Computed values

Compound; Space group; System; experimental value; Theory; Remark; Result
Cd5SSe4; Imm2, no. 44; -; -; r2SCAN; -; "unit-cell parameter a 4.301 Å; cell length b 21.52 Å; c-axis lattice parameter 6.077 Å"
Fe2Si(001); I4/mmm, no. 139; 17.6 Å film; -; LDA; -; electron work function 4.56 eV
cubic Sr2NiWO6; -; -; Sr2NiWO6 (tetragonal double perovskite, I4/m): density = 6.97 g/cm³ (powder, nanostructure, 292 K, X-ray density, nanocrystalline, 49 nm crystallites, XRD Rietveld refinement); r2SCAN; -; "ρ 6.936 g/cm^3; average distance from each atom to its closest neighbor 2.105 Å; unit-cell parameter a 7.894 Å; avg. distance from Sr to its 12 NNs 2.792 Å"
WSiC2; R3m; (11-20) surface, 9.3 Å film; -; PBE+rVV10L; doubtful: it includes the strain energy of another functional's geometry; E_surf 2.25 J m⁻²
C14 ScMn2(10-10); P6_3/mmc, no. 194; 12.6 Å film; -; RPBE; doubtful; theoretical bandgap 0.00 eV
zinc-blende CdTe(110); -; 18.4 Å film; -; PBEsol; -; "average distance from each atom to its closest neighbor 2.775 Å; film thickness (nucleus to nucleus) 16.48 Å; minimum atomic pair distance r_min 2.750 Å"
C49-TiSi2; -; -; -; PBEsol; -; DOS within ~0.2 eV of EF 0.269 states/eV per atom
W2S3Se; Cm; sheet, 1 layer; -; HSE06@PBE; -; theoretical minimum direct band gap 2.437 eV
SiGe5N8; Pm; neutral N vacancy (site 2 of 8), 28-atom cell; -; PBEsol; -; "theoretical largest eigenvalue gap in the neighborhood of the Fermi level 1.028 eV; theoretical E_gap (HOMO-LUMO) 0.129 eV"
NaMoSO; R3m, no. 160; -; -; PBEsol; -; "DOS within ~0.2 eV of EF 0.396 states/eV per atom; mean Fermi velocity ⟨vF⟩ 4.576 10⁵ m/s"
WMo3Te8; Pmm2; neutral Mo vacancy (site 2 of 3), 24-atom cell, from the pure elements; -; LDA; doubtful: the cell isn't fully relaxed; defect formation energy 3.07 eV
Ga3AsP2; Cc, no. 9; -; -; r2SCAN+rVV10; -; theoretical bandgap 1.70 eV
SiC(10-10); P6_3/mmc, no. 194; 12.4 Å film; -; PBE; -; "average distance from each atom to its closest neighbor 2.012 Å; film thickness (nucleus to nucleus) 11.41 Å; minimum atomic pair distance r_min 1.971 Å"
MnCdV2O7; C2; -; -; PBEsol0; doubtful: it includes the strain energy of another functional's geometry; alloy formation enthalpy from the C2/m parent compounds Mn2V2O7 and Cd2V2O7 -0.159 meV/atom
bcc In; -; -; -; PBE; -; "DOS within ~0.2 eV of EF 0.476 states/eV per atom; mean Fermi velocity ⟨vF⟩ 14.46 10⁵ m/s"
GaAl4As5; I-4; (100) surface, 13.5 Å film; -; PBE+D3; -; CBM depth below vacuum 4.33 eV
Ga4SbAs2P; P-42m, no. 111; -; -; PBE; -; theoretical bandgap 0.00 eV
MnP-type PtSi; -; -; a = 5.595, b = 3.603, c = 5.932 Å (diffraction, on the paper's own axes); r2SCAN; -; "unit-cell parameter a 5.621 Å; cell length b 3.614 Å; c-axis lattice parameter 5.946 Å"
BaCaAl4Ga4; Cmmm; -; -; PBE; -; theoretical bandgap 0.00 eV
Pd3Ru2PtSi3; Amm2, no. 38; -; -; PBEsol; doubtful: the cell and its end members may not have kept one structure; alloy formation enthalpy from the P-62m parent compounds PdRuSi and PdPtSi -12.71 meV/atom
ReAg2Cl6; R-3, no. 148; -; volume = 23.19 Å³/atom (293 K, diffraction); rev-vdW-DF2; -; volume per atom 22.8 Å^3/atom
NbSiC2; P3m1; -; -; PBEsol; -; "unit-cell parameter a 3.194 Å; c-axis lattice parameter 5.500 Å"
Mg2SSe; R-3m, no. 166; substitutional bromine on the sulfur site, 1 in 8; -; PBEsol; -; "unit-cell parameter a 3.796 Å; c-axis lattice parameter 36.95 Å; avg. dopant–NN distance (6 neighbors) 2.811 Å; volumetric strain based on volume per atom 2.407 %"
Ba4Mg2In2Si3Ge; Fmm2, no. 42; neutral indium vacancy, 24-atom cell; -; PBE; -; DOS within ~0.4 eV of EF 0.498 states/eV per atom
Sc4InGa(11-20); P-6m2, no. 187; 5.0 Å film; -; PBE; -; "average distance from each atom to its closest neighbor 2.923 Å; film thickness (nucleus to nucleus) 3.161 Å; minimum atomic pair distance r_min 2.863 Å"
L12 Au3Ag; Pm-3m; (111) surface, 4.7 Å film; -; AM05; -; DOS within ~0.2 eV of EF 0.284 states/eV per atom
CaYPS; Pmmm, no. 47; under -1.6% of biaxial strain in the (100) plane (on the ordered crystal's own axes); -; PBEsol; -; DOS within ~0.4 eV of EF 0.050 states/eV per atom
PtNiSi2; P4mm, no. 99; substitutional lead on the platinum site, 12.5% Pb; -; r2SCAN+rVV10; -; DOS within ~0.4 eV of EF 0.374 states/eV per atom
TiRuO4; P-42_1m, no. 113; neutral ruthenium vacancy, 24-atom cell; -; PBE; -; DOS within ~0.4 eV of EF 0.523 states/eV per atom
layered hexagonal AlN; -; substitutional oxygen on the nitrogen site, 1 in 24; -; HSE06; doubtful; "total spin magnetic moment of the cell 0.000 μB; largest atomic spin magnetic moment 0.000 μB"
CoZnAsBr; R3m; -; -; PBEsol; -; volume per atom 19.5 Å^3/atom
TiNb3Ru6Al2(10-10); P-3m1, no. 164; 3.8 Å film; -; r2SCAN; -; electron work function 4.21 eV